Computed values

Task: estimate the PBE+D3(BJ) result for a sheet of InGaSe2 (R3m) (2 layers) (remark: doubtful).
Answer: electron affinity 4.7 eV

Q: What does DFT-LDA give for a 2D sheet of HfSSe (Cm) (layer number N = 1)?
A: The electron affinity is 5.3 eV.

Q: What does GGA-PBE give for a 2D sheet of lead bromide (PbBr2)?
A: The electron affinity is 4.6 eV.

Task: estimate the r²SCAN result for the (010) ordered Cd0.2Hg0.4Zn0.4Te surface (Imm2) (8.9 Å slab).
Answer: electron affinity 4.0 eV

Q: What does r²SCAN give for a 2D sheet of 2H-WSSe (N = 3 layers) (remark: doubtful)?
A: The electron affinity is 3.4 eV.

Q: What does PBE+D3 give for a 2D sheet of ordered In0.75Ga0.25Te0.5Se0.5 (Cm) (N = 2 layers) (remark: doubtful)?
A: The electron affinity is 4.5 eV.

Task: estimate the GGA-PBE result for the (110) TiCs2Cl4Br2 surface (Imm2) (6.0 Å slab).
Answer: electron affinity 4.4 eV

Q: What does DFT-LDA give for the (001) B1 rubidium chloride surface (19.6 Å slab)?
A: The electron affinity is 1.7 eV.
When RbCl (Fm-3m) is measured, the electron affinity is 0.5 eV (film, photoelectric yield with synchrotron radiation).

Task: estimate the PW91 result for a Fe_Mo center in a sheet of molybdenum diselenide (MoSe2) (Fe doping level: 25%).
Answer: electron affinity 4.8 eV

Q: What does HSE give for the (110) cubic gallium phosphide surface (11.7 Å slab)?
A: The electron affinity is 3.9 eV.
Measurements on the (110) surface of GaP (F-43m) find an electron affinity of 3.74 eV ((110) face, photoemission ionisation energy less the band gap).

Q: What does PW91 give for a (0001)-oriented surface of 4H diamond (carbon) (P63/mmc) (4.1 Å film with H-terminated surfaces)?
A: The electron affinity is 1.2 eV.

Task: estimate the HSE06@PBE result for the (110) cubic strontium fluoride surface (8.2 Å slab).
Answer: electron affinity 0.8 eV